| formula | symmetry | system | method | remark | bulk modulus [GPa] | expt. |
|---|---|---|---|---|---|---|
| ordered Cd₀.₅Hg₀.₂₅Zn₀.₂₅Te | P3m1, #156 | - | SevenNet-0 (machine-learned potential) | - | 35 | - |
| Pt2Pd2SiGe3 | Pm | - | MACE-MPA-0 (machine-learned potential) | - | 137 | - |
| rock-salt VN | Fm-3m | - | PET-OMat-S (machine-learned potential) | - | 283 | VN (Fm-3m): bulk modulus = 267.7 GPa (film, from elastic constants measured by line-focus acoustic microscopy) |
| Pb3S2Se | P-3m1 | - | DFT (r2SCAN) | - | 58 | - |
| rock-salt AlN | - | - | DFT-PBE | - | 251 | bulk modulus = 295 GPa (powder, diamond anvil cell equation of state) |
| InP | - | - | PBE+D3(BJ) | - | 66 | bulk modulus = 71 GPa (cubic) |
| AgInBi₂ | Immm, #71 | - | PET-OMAD-S (machine-learned potential) | - | 56 | - |
| PtFeCo | I4mm, #107 | - | MACE-MPA-0 (machine-learned potential) | doubtful: it relaxed to a cell whose proportions differ from the given one's by over 8% | 197 | - |
| KHgAs₃O₆ | R3, #146 | - | MACE-MPA-0 (machine-learned potential) | - | 22 | - |
| lonsdaleite Ge | - | lonsdaleite-type starting structure | GFN1-xTB (tight binding) | - | 70 | Ge (Fd-3m): bulk modulus = 76 GPa (isotropic aggregate from single-crystal data) |
| GaB₂N₂P | P3m1, #156 | - | PET-OMAD-S (machine-learned potential) | - | 203 | - |
| Hf2Li | I4/mmm | - | MACE-MPA-0 (machine-learned potential) | doubtful: it relaxed to a cell whose proportions differ from the given one's by over 8% | 37 | - |
| ZnSe | - | - | PBE+U | - | 57 | bulk modulus = 60 GPa (cubic ZnS type, mean cation polyhedral modulus, equals crystal's by symmetry) |
| half-Heusler LuNiBi | F-43m | - | DFT-PBEsol | - | 95 | - |
| SnSi₂CO₈ | C2, #5 | - | MACE-MPA-0+D3(BJ) (machine-learned potential) | - | 47 | - |
| RbO₃ | I4/mcm, #140 | - | SevenNet-l3i5 (machine-learned potential) | - | 14 | - |
| Bi₂S₃ | R3̄m, #166 | lattice parameters set to Bi₂Se₃ values | PET-OMat-S+D3(BJ) (machine-learned potential) | - | 11 | unstrained Bi2S3 (Pnma): bulk modulus = 36.6 GPa |
| Ag | - | - | DFT-PBE | - | 91 | bulk modulus = 100.7 GPa (298 K, isothermal) |
| Al | - | - | DFT-PBEsol | - | 83 | bulk modulus = 75 GPa (293 K) |
| Ti₃NbC₄ | P4̄3m, #215 | - | GFN1-xTB (tight binding) | - | 181 | - |
| WMoS2Se2 | P-6m2 | - | GFN1-xTB (tight binding) | - | 54 | - |
| BaPbHf₂O₆ | Pmm2, #25 | - | MACE-MPA-0 (machine-learned potential) | - | 153 | - |
| ordered Ga₀.₅Al₀.₅Sb | Cm, #8 | - | MACE-MPA-0 (machine-learned potential) | - | 51 | - |
| Nb₆InSn | Pm3̄, #200 | - | MACE-MPA-0 (machine-learned potential) | - | 122 | - |